Simulation summary

PET-OMat-S (machine-learned potential) predicts that rhombohedral NbSiC<sub>2</sub> (R3m) has a formation energy of 0.13 eV/atom.
HSE06 hybrid DFT gives orthorhombic FePtPd<sub>14</sub> (Amm2) (remark: doubtful: it includes the strain energy of another functional's geometry) a formation energy of -0.14 eV/atom.
r2SCAN meta-GGA gives Mo2HfVN4 (R3m) a net magnetic moment of 0.11 μB/atom.
HSE06+D3(BJ) predicts that monoclinic ordered WSe<sub>0.5</sub>Te<sub>1.5</sub> (Pm) has a density of states within about 0.2 eV of the Fermi level of 0.112 states/eV per atom.
Experimentally, unstrained KSnAs (P63mc) has a volume of 31.13 Å³/atom (diffraction). PET-MAD-S 1.6 (machine-learned potential) predicts that KSnAs (P63mc) (+2% biaxial strain in the (10-10) plane) has a volume of 32.3 Å³/atom.
MACE-MPA-0 (machine-learned potential) gives monoclinic K<sub>2</sub>Zr<sub>2</sub>O<sub>5</sub> (C2/m) a shear modulus (Hill average) of 21.49 GPa, a Young's modulus (Hill average) of 55.89 GPa, a Poisson's ratio (Hill average) of 0.300, a longitudinal speed of sound in a polycrystal of 4.806 km/s, a transverse speed of sound in a polycrystal of 2.567 km/s and an elastic Debye temperature of 318.4 K.
r2SCAN meta-GGA gives HfZr3Mo2Si4 (Imma) a volume of 17.0 Å³/atom.
DD-r²SCANH predicts that orthorhombic LuMoN<sub>3</sub> (Ama2) has an onset of strong absorption (10 per μm) of 2.754 eV, a reflectance at 589 nm of 25.89 %, a refractive index at 589 nm of 3.071, an extinction coefficient at 589 nm of 0.000, a refractive index at 193 nm of 2.558 and an extinction coefficient at 193 nm of 1.750.
r2SCAN meta-GGA predicts that LaAgSbF (P4/nmm) (-1% uniaxial strain along [001]) (remark: doubtful: the gap is so narrow that the bands may be crossed or inverted) has a theoretical band gap of 0.08 eV.
GLLB-SC predicts that α-CF<sub>4</sub> (C2/c) (at 8 gigapascals) has a mean electron effective mass of 0.72 m_e.
MACE-MPA-0 (machine-learned potential) predicts that tetragonal Nb<sub>2</sub>Ir<sub>3</sub>Zn (P4/mmm) has a formation energy of -0.44 eV/atom.
EAM (force field) predicts that PtPd4Ag3Au (Imm2) has a volume of 15.6 Å³/atom.